DFT results

SrCd [Pm-3m]
functional: PBEsol
density of electronic states g(E) within roughly 0.2 eV on either side of the Fermi level: 0.703 states/eV per atom
average Fermi velocity: 5.679 10⁵ m/s
polarization-averaged intraband plasma energy: 4.848 eV
directionally averaged resistivity–mean free path product: 14.94 10⁻¹⁶ Ω m²

NiAs-type CoAs
functional: PBE
density of electronic states g(E) within roughly 0.2 eV on either side of the Fermi level: 0.610 states/eV per atom
average Fermi velocity: 4.812 10⁵ m/s

hcp Ru
functional: PBE+SOC
density of electronic states g(E) within roughly 0.2 eV on either side of the Fermi level: 0.784 states/eV per atom
average Fermi velocity: 7.010 10⁵ m/s

B2 MgAg [Pm-3m], +2.4% biaxial strain in the (110) plane, other dimensions held
functional: r2SCAN
density of electronic states g(E) within roughly 0.2 eV on either side of the Fermi level: 0.276 states/eV per atom
average Fermi velocity: 13.16 10⁵ m/s
polarization-averaged intraband plasma energy: 8.489 eV
directionally averaged resistivity–mean free path product: 9.481 10⁻¹⁶ Ω m²
average of the two in-plane principal stresses (tension taken as positive): 3.544 GPa

ordered PtGe0.5Si0.5 [P4/mmm], on the lattice of Ru2GeSi
functional: LDA
density of electronic states g(E) within roughly 0.2 eV on either side of the Fermi level: 0.281 states/eV per atom
average Fermi velocity: 10.08 10⁵ m/s

TiTaWAl5 [P4/mmm]
functional: r2SCAN
density of electronic states g(E) within roughly 0.2 eV on either side of the Fermi level: 0.485 states/eV per atom

fcc Cu
functional: optB86b-vdW
density of electronic states g(E) within roughly 0.2 eV on either side of the Fermi level: 0.296 states/eV per atom
average Fermi velocity: 11.07 10⁵ m/s
polarization-averaged intraband plasma energy: 9.064 eV
directionally averaged resistivity–mean free path product: 6.653 10⁻¹⁶ Ω m²
experiment: plasma energy 8.8 eV (Drude fit to optical data)

AuIn2 [Fm-3m]
functional: WC
density of electronic states g(E) within roughly 0.2 eV on either side of the Fermi level: 0.350 states/eV per atom
average Fermi velocity: 11.22 10⁵ m/s

NbWC [P4/nmm]
functional: LAK
density of electronic states g(E) within roughly 0.2 eV on either side of the Fermi level: 0.436 states/eV per atom

orthorhombic PtGe
functional: PBEsol
density of electronic states g(E) within roughly 0.2 eV on either side of the Fermi level: 0.249 states/eV per atom
VRH shear modulus G: 62.42 GPa
Young's modulus (Voigt–Reuss–Hill average): 166.7 GPa
Poisson's ratio (Hill): 0.335
longitudinal acoustic velocity (polycrystalline average): 4.278 km/s
shear sound speed (polycrystalline): 2.131 km/s

In [I4/mmm], -1.2% uniaxial strain along [100]
functional: LDA
density of electronic states g(E) within roughly 0.2 eV on either side of the Fermi level: 0.434 states/eV per atom
average Fermi velocity: 15.46 10⁵ m/s
polarization-averaged intraband plasma energy: 10.99 eV
directionally averaged resistivity–mean free path product: 6.795 10⁻¹⁶ Ω m²
experiment: unstrained In (I4/mmm): plasma energy 10.9 eV (unrestricted Drude plus two-Lorentz fit)

Ti2VCN2 [I4/mmm]
functional: LDA
density of electronic states g(E) within roughly 0.2 eV on either side of the Fermi level: 0.393 states/eV per atom

TaAl2 [P6/mmm]
functional: PBE
density of electronic states g(E) within roughly 0.2 eV on either side of the Fermi level: 0.658 states/eV per atom
average Fermi velocity: 3.959 10⁵ m/s

WC-type NbN [P-6m2], -1% uniaxial strain along [11-20]
functional: r2SCAN
density of electronic states g(E) within roughly 0.2 eV on either side of the Fermi level: 0.081 states/eV per atom
total energy per atom referenced to zero strain: 1.786 meV atom⁻¹
axial stress under uniaxial loading (tensile positive): -5.351 GPa

HfTaCN [P3m1]
functional: r2SCAN
density of electronic states g(E) within roughly 0.2 eV on either side of the Fermi level: 0.179 states/eV per atom
average Fermi velocity: 4.929 10⁵ m/s

TiPd2 [I4/mmm]
functional: PBEsol
density of electronic states g(E) within roughly 0.2 eV on either side of the Fermi level: 0.691 states/eV per atom
average Fermi velocity: 3.303 10⁵ m/s
polarization-averaged intraband plasma energy: 4.482 eV
basal-plane Drude plasma energy ħω_p: 4.990 eV
ωp ∥ c: 3.233 eV
directionally averaged resistivity–mean free path product: 11.14 10⁻¹⁶ Ω m²

SiTi3N2 [Amm2]
functional: PBEsol
density of electronic states g(E) within roughly 0.2 eV on either side of the Fermi level: 0.642 states/eV per atom
polarization-averaged intraband plasma energy: 2.972 eV
directionally averaged resistivity–mean free path product: 14.64 10⁻¹⁶ Ω m²

TiCu [Pmma]
functional: LDA
density of electronic states g(E) within roughly 0.2 eV on either side of the Fermi level: 1.100 states/eV per atom
average Fermi velocity: 2.865 10⁵ m/s
maximum local spin moment: 0.000 μ_B

AuCu3-type ScGa3
functional: PBEsol
density of electronic states g(E) within roughly 0.2 eV on either side of the Fermi level: 0.432 states/eV per atom
polarization-averaged intraband plasma energy: 7.011 eV
directionally averaged resistivity–mean free path product: 8.829 10⁻¹⁶ Ω m²

RuO2 [P42/mnm]
functional: LDA
density of electronic states g(E) within roughly 0.2 eV on either side of the Fermi level: 0.560 states/eV per atom

AgGa [P-6m2]
functional: PBEsol
remark: doubtful
density of electronic states g(E) within roughly 0.2 eV on either side of the Fermi level: 0.245 states/eV per atom

TaCuNiAl [P4mm]
functional: PBEsol
density of electronic states g(E) within roughly 0.2 eV on either side of the Fermi level: 0.702 states/eV per atom
average Fermi velocity: 4.528 10⁵ m/s
VRH shear modulus G: 67.47 GPa
Young's modulus (Voigt–Reuss–Hill average): 180.1 GPa
c11: 220.3 GPa
c12: 171.6 GPa

AgPt [P-3m1]
functional: PBEsol
remark: doubtful
density of electronic states g(E) within roughly 0.2 eV on either side of the Fermi level: 0.656 states/eV per atom
average Fermi velocity: 5.528 10⁵ m/s

WGeTi [I4mm]
functional: r2SCAN
density of electronic states g(E) within roughly 0.2 eV on either side of the Fermi level: 0.399 states/eV per atom
average Fermi velocity: 3.464 10⁵ m/s
VRH shear modulus G: 104.7 GPa
Young's modulus (Voigt–Reuss–Hill average): 266.3 GPa
c11: 310.3 GPa
c12: 137.9 GPa

Hf3Ge [Pm-3n]
functional: TPSS
density of electronic states g(E) within roughly 0.2 eV on either side of the Fermi level: 1.117 states/eV per atom

LaTe [Fm-3m], on the lattice of InTe
functional: r2SCAN
density of electronic states g(E) within roughly 0.2 eV on either side of the Fermi level: 0.587 states/eV per atom
average Fermi velocity: 7.463 10⁵ m/s
polarization-averaged intraband plasma energy: 5.512 eV
directionally averaged resistivity–mean free path product: 12.94 10⁻¹⁶ Ω m²

CsCl-type ScCu
functional: PBEsol
density of electronic states g(E) within roughly 0.2 eV on either side of the Fermi level: 0.680 states/eV per atom
average Fermi velocity: 4.825 10⁵ m/s
polarization-averaged intraband plasma energy: 5.247 eV
directionally averaged resistivity–mean free path product: 9.515 10⁻¹⁶ Ω m²

face-centered cubic Ba
functional: PBEsol
density of electronic states g(E) within roughly 0.2 eV on either side of the Fermi level: 1.650 states/eV per atom
average Fermi velocity: 3.168 10⁵ m/s
VRH shear modulus G: 4.76 GPa
Young's modulus (Voigt–Reuss–Hill average): 12.02 GPa
c11: 10.00 GPa
c12: 7.58 GPa
experiment: Ba (Im-3m): shear modulus 4.86 GPa; Ba (bcc (A2), Im-3m): Young's modulus 12.85 GPa (298 K)

B2 VRu, +1.8% shear strain between [001] and [110]
functional: PBEsol
density of electronic states g(E) within roughly 0.2 eV on either side of the Fermi level: 1.533 states/eV per atom
average Fermi velocity: 3.127 10⁵ m/s
polarization-averaged intraband plasma energy: 5.954 eV
directionally averaged resistivity–mean free path product: 5.103 10⁻¹⁶ Ω m²
total energy per atom referenced to zero strain: 1.494 meV atom⁻¹
shear stress component: 2.060 GPa

1T-PdTe2, +1.6% biaxial strain in the (0001) plane, other dimensions held
functional: PBE
density of electronic states g(E) within roughly 0.2 eV on either side of the Fermi level: 0.469 states/eV per atom
average Fermi velocity: 6.717 10⁵ m/s

Zr2RuN [P63/mmc], on the lattice of Zr2RuC
functional: PBEsol
density of electronic states g(E) within roughly 0.2 eV on either side of the Fermi level: 0.418 states/eV per atom

IrRhAl2 [P4/mmm]
functional: PBEsol
density of electronic states g(E) within roughly 0.2 eV on either side of the Fermi level: 0.295 states/eV per atom
average Fermi velocity: 4.522 10⁵ m/s
VRH shear modulus G: 103.2 GPa
Young's modulus (Voigt–Reuss–Hill average): 269.3 GPa
c11: 385.4 GPa
c12: 124.1 GPa